Task: estimate the r²SCAN result for MnFe3Ni4 (I4/mmm).
Answer: maximum local moment m_max 3.53 μ_B, μ0M 1.97 T, absolute spin polarisation at the Fermi level 58 % and ferromagnetic stabilization energy relative to the lowest competing magnetic order 79 meV per magnetic atom

Q: What does DD-r2SCANH with spin-orbit coupling give for In6Ga2SeS7 (P1, No. 1)?
A: The calculated bandgap is 2.33 eV.

Q: What does r2SCAN+rVV10 give for the (10-14) surface of InGeTe2 (R-3m, No. 166)?
A: The WF is 4.45 eV.

Task: estimate the r²SCAN result for Y2Sc4Si6O21 (C2/m, No. 12).
Answer: total magnetic moment per atom 0.00 μ_B/atom

Task: estimate the r²SCAN result for MoRuIrB6 (Ama2, No. 40).
Answer: volume 9.1 Å³/atom

Task: estimate the r²SCAN result for the (103) surface of RuIr2O6 (P42/mnm, No. 136).
Answer: specific surface energy 1.86 J m⁻²

Task: estimate the r²SCAN result for CaAs2O6 (Pnma, No. 62).
Answer: total magnetic moment per atom 0.00 μ_B/atom

Q: What does r²SCAN give for V2B2C (R-3m, No. 166)?
A: The shear modulus of elasticity is 209 GPa and the E is 496 GPa.

Task: estimate the r²SCAN result for Pb7Bi4Te11Se2 (P-1, No. 2).
Answer: total magnetic moment per atom 0.00 μ_B/atom

Q: What does r2SCANh give for strontium tellurite (P21/c, No. 14)?
A: The total magnetic moment per atom is 0.00 μ_B/atom.

Task: estimate the r2SCAN+rVV10 result for nitryl fluoride (P-1, No. 2).
Answer: total magnetic moment per atom 0.00 μ_B/atom

Q: What does r²SCAN give for rock-salt titanium monocarbide?
A: The volume is 10.1 Å³/atom.
In experiments on it, the volume is 10.13 Å³/atom (diffraction).

Q: What does r²SCAN give for Bi12WMo3Te2O36 (P1) (remark: without LO-TO splitting)?
A: The highest-frequency Γ mode without LO–TO splitting is 952 1/cm.

Q: What does PBEsol give for Y2ZnAs4 (P-4m2, No. 115)?
A: The ΔHf is -0.93 eV per atom.

Task: estimate the r²SCAN result for Re3Ir (P63/mmc, No. 194).
Answer: reflectance at a wavelength of 58.4 nm from time-dependent density functional theory 45.6 %, reflectance at a wavelength of 30.4 nm from time-dependent density functional theory 0.59 %, TD-DFT optical penetration depth δp at λ = 58.4 nm 3.8 nm and TD-DFT optical penetration depth δp at λ = 30.4 nm 27.9 nm

Task: estimate the r²SCAN result for GaHf2SbO8 (Immm, No. 71).
Answer: incompressibility 219 GPa

Task: estimate the r²SCAN result for Zn4BeO5 (P21, No. 4).
Answer: volume 10.6 Å³/atom

Q: What does r²SCAN give for the (130) surface of CuNi6O12 (Imm2)?
A: The specific surface energy is 0.84 J m⁻².

Q: What does r2SCAN+rVV10 give for rock-salt lanthanum arsenide (Fm-3m, No. 225)?
A: The crystal density is 6.03 g/cm^3, the energy above the convex hull of competing phases is -270 meV/atom, the crystal binding energy relative to isolated atoms is 5.48 eV per atom and the density of states at the Fermi energy is 0.02 per eV per atom.
In experiments on LaAs (Fm-3m), the cohesive energy is 1039 kJ/mol, or 5.384 eV per atom (heats of formation).

Q: What does r2SCAN+U give for CmTiMoO6 (Pna21)?
A: The maximum local moment m_max is 6.40 μ_B, the μ0M is 0.00 T and the ferromagnetic stabilization energy relative to the lowest competing magnetic order is -18 meV per magnetic atom.

Q: What does r²SCAN give for MgAl2SiAs4 (I-4)?
A: The total magnetic moment per atom is 0.00 μ_B/atom.

Task: estimate the HSE06 result for AlTi2AsO8 (C222, No. 21) (temperature: 300).
Answer: κph at 300 K along the most thermally conductive direction, from the BTE at the HSE06 level 19.63 W m-1 K-1, isotopically pure mean κL at 300 K (HSE06, BTE) 19.10 W m-1 K-1, relative contribution of four-phonon processes to the scattering of heat-carrying modes at 300 K, from the Boltzmann transport equation with HSE06 3.8 %, Λ50 at 300 K (phonon BTE, HSE06) 71.8 nm, aa component of the lattice thermal conductivity tensor at 300 K (phonon Boltzmann equation, DFT-HSE06) 18.25 W m-1 K-1 and b-axis lattice thermal conductivity at 300 K (HSE06, phonon BTE) 19.22 W m-1 K-1

Task: estimate the r2SCAN+rVV10 result for ordered In0.5Al0.5N (Pna21, No. 33).
Answer: total magnetic moment per atom 0.00 μ_B/atom

Task: estimate the r2SCAN+rVV10 result for Ge2Te3 (R-3) (temperature: 300).
Answer: highest principal lattice thermal conductivity (LTC) at 300 K from an r2SCAN phonon BTE calculation 0.61 W m-1 K-1, isotope-pure κph at T = 300 K, averaged over directions (BTE, r2SCAN) 0.51 W m-1 K-1, 4-phonon to total scattering rate ratio for heat-carrying modes (phonon BTE, r2SCAN, 300 K) 20.4 % and mean free path above which phonons carry half of the heat at 300 K (Boltzmann transport, r²SCAN) 3.6 nm